Crystal  Space group  Case  Functional  Remark  Result  lab value
MnSiN<sub>2</sub> (manganese silicon nitride)  Pna2<sub>1</sub>, No. 33  temperature: 300  Boltzmann equation in r²SCAN  without scattering by spins  Tr(κ<sub>L</sub>)/3 at 300 K from DFT (r2SCAN) and the Boltzmann transport equation 43.72 W m-1 K-1; lowest directional κ<sub>L</sub> at 300 K (r2SCAN) 42.6 W m-1 K-1; ratio of maximum to minimum directional lattice thermal conductivity at 300 K from the Boltzmann transport equation with the r2SCAN functional 1.04  -
Bi<sub>2</sub>Sn<sub>2</sub>O<sub>7</sub> (bismuth stannate)  Fd-3m, No. 227  -  a learned potential, on a structure that the potential relaxed and DFT didn't  -  V<sub>MLIP</sub> (MLIP-relaxed geometry, not DFT-relaxed) 13.35 Å³/atom; ΔE<sub>f</sub> with both energy and relaxation from an ML potential instead of DFT -1.620 eV/atom; ML-potential decomposition energy (negative if stable, structure relaxed by the potential and not by DFT) 27 meV per atom  -
(NF3)(CF4)  R3m  -  the Bethe-Salpeter equation for an X-ray absorption spectrum (on r²SCAN's bands)  -  Bethe–Salpeter N 1s photoabsorption cross section at the lowest-energy peak 25.7 Mb  -
Ge4Si5O18  C2  -  DFT (r2SCAN)  -  mass density 3.39 g/cm³; E<sub>compound</sub> − E<sub>competing</sub> phases 30 meV per atom; E<sub>coh</sub> 5.79 eV/atom  -
HfLu<sub>4</sub>O<sub>8</sub>  Cmc2<sub>1</sub>, No. 36  -  PBE0  -  magnetic moment 0.00 μB per atom  -
GeS (germanium monosulfide)  Cmc2<sub>1</sub>, No. 36  -  DFT (r2SCAN)  -  ion-clamped dielectric constant (r²SCAN) 9.58  GeS (Pnma): electronic permittivity = 14.8 (along c)
NaBeSb  P63/mmc  -  r²SCAN+rVV10  -  heat of formation -0.29 eV/atom  -
Al<sub>32</sub>O<sub>47</sub>  C2, No. 5  wavelength: 193, thickness: 2000, diameter: 50, bias: 3, gap: HSE06, bands: semilocal, electron mobility: 219, hole mobility: 1.7  a device simulation on DFT inputs  with an input set by hand  photodiode electron mobility μ<sub>n</sub> 219.0 cm2/V·s; photodiode hole mobility μ<sub>h</sub> 1.7 cm2/V·s  -
K<sub>3</sub>BSe<sub>3</sub>  P6<sub>3</sub>/m, No. 176  -  hybrid DFT (HSE06)  -  theoretical smallest direct band-gap energy E<sub>g</sub>,dir 2.99 eV; mass density 2.54 g/cm³; E<sub>compound</sub> − E<sub>competing</sub> phases 33 meV per atom  -
TaCuAg<sub>2</sub>Te<sub>4</sub>  P-42m, No. 111  -  hybrid DFT (HSE06)  -  heat of formation -0.36 eV/atom  -
BaLa4O6  C2/m  -  DFT (r2SCAN)  -  transparency bandwidth above the lowest plasmon energy 0.00 eV; spectral width of the hyperbolic region 1.13 eV; CIELAB chroma 38; perceptual lightness L* 50; color coordinate a* 13; b* component in CIE L*a*b* color space 36  -
MgSr<sub>2</sub>TeO<sub>6</sub>  C2/m, No. 12  (11-2) face  DFT (r2SCAN)  -  specific surface energy 1.36 J/m2  -
Zr<sub>3</sub>B<sub>4</sub>Se  P-6m2, No. 187  -  DFT-PBEsol  -  bulk modulus K 209 GPa  -
Zn3Ni13O16  P4/mmm  -  r²SCAN+U  -  frequency of the highest optical mode at q = 0 neglecting LO–TO splitting 557 1/cm; strongest IR peak intensity normalized to the sum of all IR intensities 51 %; I<sub>IR</sub> of the most intense line 9356 km/mol per formula unit; volume-normalized sum of all IR mode intensities 61.55 km/mol per Å³; position of the strongest IR band 367 1/cm  -
VO(OH) (vanadium oxyhydroxide)  R3m, No. 160  (11-20) face  r²SCAN+rVV10  -  specific surface energy 1.50 J/m2  -
rutile-type zirconia  -  -  hybrid DFT (HSE06)  -  theoretical smallest direct band-gap energy E<sub>g</sub>,dir 5.23 eV  ZrO2 (monoclinic, P21/c): smallest direct gap = 5.3 eV (electron energy loss spectroscopy)
Mn2Fe2AsSe2  P4/nmm  -  DFT (r2SCAN)  the magnetic order is undecided  maximum on-site magnetic moment 4.46 μB; magnetisation μ<sub>0M</sub> 0.00 T; magnitude of the spin polarisation of the Fermi-level density of states 0.00 %; ferromagnetic stabilization energy relative to the lowest competing magnetic order -24 meV per magnetic atom  -
AlZnCu<sub>2</sub>  P4/mmm, No. 123  -  DFT (r2SCAN)  -  phonon-limited electrical resistivity at 300 K in the lowest-resistivity direction 4.91 μΩ-cm; ratio of the largest to the smallest principal resistivity 1.07; ρ<sub>ph</sub>(77 K) from Ziman's formula with r2SCAN 0.88 μΩ-cm; r2SCAN relative temperature coefficient of the electron-phonon resistivity, d(ln ρ)/dT, at 300 K 0.362 % per K; electron transport lifetime τ<sub>tr</sub> at 300 K (Drude model, r2SCAN) 14.7 fs; unscreened plasma frequency ω<sub>p</sub> from the r²SCAN functional 8.04 eV  -
ZrLiSe<sub>2</sub>  P-3m1, No. 164  -  DFT (r2SCAN)  -  magnetic moment 0.00 μB per atom  -
Bi<sub>2</sub>Al<sub>4</sub>InSb<sub>3</sub>  R3m, No. 160  (11-20) face  r²SCAN+rVV10  -  IP 4.79 eV  -
ZnSi<sub>2</sub>PN<sub>5</sub>  Cm, No. 8  -  DFT (r2SCAN)  -  theoretical energy gap 3.13 eV  -
CuAl4  I4/mmm  -  DFT (r2SCAN)  -  heat of formation -0.07 eV/atom  -
TiNb3Te3I5  Cm  -  r²SCAN+rVV10  -  shear modulus 18 GPa; Young's modulus E 45 GPa  -
ZnGe3Si4As2  I-4m2  -  DFT (r2SCAN)  -  mass density 4.23 g/cm³; E<sub>compound</sub> − E<sub>competing</sub> phases 31 meV per atom; E<sub>coh</sub> 3.83 eV/atom  -